DFT results

Ti2SiGe [#47] by PBEsol (remark: without LO-TO splitting) → highest-frequency Γ mode without LO–TO splitting 367 1/cm
SiO2 (silica) [#180] by rigid-ion Morse (force field) (remark: without LO-TO splitting) → highest-frequency Γ mode without LO–TO splitting 1077 1/cm [measured: SiO2 (P42/mnm): highest zone-centre phonon 966.2 cm⁻¹ (Raman)]